compound  symmetry  system  method  remark  result  observed
NiPt$_2$Fe  Pmmm  ε = +2.4% along [001], all other strain components zero  DFT-PBE  -  density of states within about 0.2 eV of the Fermi level 1.013 states/eV per atom; mean Fermi velocity 3.180 10⁵ m/s; spin polarisation near the Fermi level -47.10 %; largest spin moment on one atom 3.093 μB  -
NiPdCoFe  Pmmm  -1.5% strain applied along the [010] axis  DFT-r2SCAN  -  net moment 1.45 μB/atom  unstrained Fe0.25Co0.25Ni0.25Pd0.25 (alloy, Fm-3m): saturation moment per atom 1.458 μB (50 K, isothermal magnetization curve)
AuMn  C2/m  under biaxial strain of -1.5% in the (100) plane, other dimensions fixed  rSCAN  -  density of states within about 0.4 eV of the Fermi level 0.493 states/eV per atom; largest spin moment on one atom 3.938 μB  unstrained AuMn (body-centred tetragonal, c/a < 1, P4/mmm): ordered moment 4.2 μB (for Mn)
Ga$_3$P$_2$As  Cc  biaxially strained by -2% in the (001) plane  DFT-PBEsol  -  longest distance from Ga to its first shell of neighbours 2.425 Å; strain normal to the (001) plane 0.943 %  -
K2NiF4-type PbBa$_2$O$_4$  -  -  PET-OMat-S (machine-learned potential)  without LO-TO splitting  top optical phonon 519 cm-1  -
CaCsI$_2$Br  Pmmm  under biaxial strain of +2% in the (001) plane, other dimensions fixed  RPBE  -  energy relative to the unstrained cell 3.470 meV/atom; mean in-plane stress, positive in tension 0.569 GPa  -
H$_3$TeCCl$_3$  P2$_1$/c  -2% strain applied along the [010] axis  PET-MAD-S 1.6+D3(BJ) (machine-learned potential)  -  volume 18.7 Å³/atom  unstrained H3TeCCl3 (P21/c): volume 18.84 Å³/atom (diffraction)
Rb$_2$Cs$_3$Br$_2$I$_3$  I4/mmm  ε = +2.4% along [001], all other strain components zero  DFT-PBEsol  -  mean electron mass 0.36 m_e  -
BaS  P6$_3$/mmc  -  WC  -  computed smallest direct gap 2.275 eV  BaS (NaCl structure, Fm-3m): smallest direct gap 3.94 eV (2 K, at X)
bct In  -  -  DFT-r2SCAN  -  density of states within about 0.2 eV of the Fermi level 0.461 states/eV per atom; mean Fermi velocity 15.35 10⁵ m/s; elastic constant C11 37.33 GPa; elastic constant C12 45.84 GPa; elastic constant C13 40.51 GPa; elastic constant C33 38.83 GPa  C11 45.2 GPa (tetragonal, single crystal), C12 39.5 GPa (single crystal, 293 K), C13 41.2 GPa (tetragonal, single crystal), C33 44.9 GPa (tetragonal, single crystal)
GaIn$_3$Te$_4$  Cmmm  -  PET-MAD-S 1.6 (machine-learned potential)  without LO-TO splitting  top optical phonon 129 cm-1  -
Ni$_7$Fe$_3$Mn$_2$  Fmmm  -  DFT (LDA)  -  net moment 1.38 μB/atom  -
Al$_3$Ga$_2$InP$_6$  P31m  -  PET-MAD-S 1.6 (machine-learned potential)  -  lowest optical phonon at the zone centre (negative if imaginary) 88.22 cm⁻¹  -
Ga$_4$SeS$_3$  -  2D form  DFT-PBEsol  doubtful  hole mass (harmonic mean over directions) 2.924 m_e  -
wurtzite ZnTe  P63mc  +1% biaxial strain in the (0001) plane, other dimensions held  DFT-PBE  -  energy relative to the unstrained cell 1.701 meV/atom; mean in-plane stress, positive in tension 1.014 GPa  -
W$_3$Ni$_2$  Immm  -  DFT-PBEsol  -  volume 13.7 Å³/atom  -
CePb2TaO6  R3  -  DFT (LDA)  -  net moment 0.10 μB/atom  -
V$_2$LiNaO$_6$  C2/c  -  DFT-PBEsol  -  lattice constant a 10.01 Å; lattice constant b 10.04 Å; lattice constant c 5.777 Å; density 2.809 g/cm³; mean distance to the nearest neighbour 1.781 Å; β of the conventional cell 111.9 °  a = 10.184, b = 9.067, c = 5.832 Å (X-ray diffraction, on the paper's own axes)
Ta$_3$Te$_2$Se  P$\bar{6}$m2  -  DFT-PBEsol  -  volume 19.1 Å³/atom  -
W$_3$Ge$_2$Si$_4$  Fmm2  -  MS2  -  computed band gap 0.00 eV  -
Ir$_2$MgO$_4$  Fd$\bar{3}$m  biaxially strained by +3% in the (001) plane  DFT-PBEsol  -  lowest optical phonon at the zone centre (negative if imaginary) 125.3 cm⁻¹  -
MnBaSb$_2$  I4/mmm  -  PET-OMat-S (machine-learned potential)  -  volume 30.5 Å³/atom  volume 31.22 Å³/atom (diffraction)
SiVN2F2  Pm  -  PET-OMat-S (machine-learned potential)  -  lowest optical phonon at the zone centre (negative if imaginary) 113.8 cm⁻¹  -
AsSbSTe$_2$  -  2D form, both in-plane lattice constants changed by +1.5%  PBE+D3(BJ)  doubtful  ionization energy 6.03 eV  -
Ti$_2$ZrPb$_3$O$_9$  Cmmm  4.5 GPa  DFT-PBE  -  computed smallest direct gap 2.136 eV  -
Cr$_2$LiO$_4$  Fd$\bar{3}$m  -  DFT (LDA)  -  largest spin moment on one atom 2.345 μB  -
InScN$_2$  R$\bar{3}$m  +3% strain applied along the [1$\bar{1}$00] axis  DFT-r2SCAN  doubtful: it includes the strain energy of another functional's geometry  energy relative to the unstrained cell 16.04 meV/atom  -
ReTe$_2$  Pa$\bar{3}$  -  DFT-PBE  -  volume 23.6 Å³/atom  -
MnFe2Co  P3m1  -  DFT-PBEsol  -  density of states within about 0.2 eV of the Fermi level 1.332 states/eV per atom; mean Fermi velocity 2.779 10⁵ m/s  -
high-temperature clinoenstatite (MgSiO$_3$)  -  biaxially strained by +1.5% in the (001) plane  PBE0  -  computed smallest direct gap 7.464 eV  unstrained MgSiO3 (enstatite, Pbca): band gap 8.8 eV (300 K, normal-incidence specular reflectance)
CuAg$_3$I$_4$  R$\bar{3}$m  -  PET-OMat-S (machine-learned potential)  -  energy of formation -0.21 eV/atom  -
BaAl2HfO6  I-42m  -  DFT-PBEsol  -  mean electron mass 1.80 m_e  -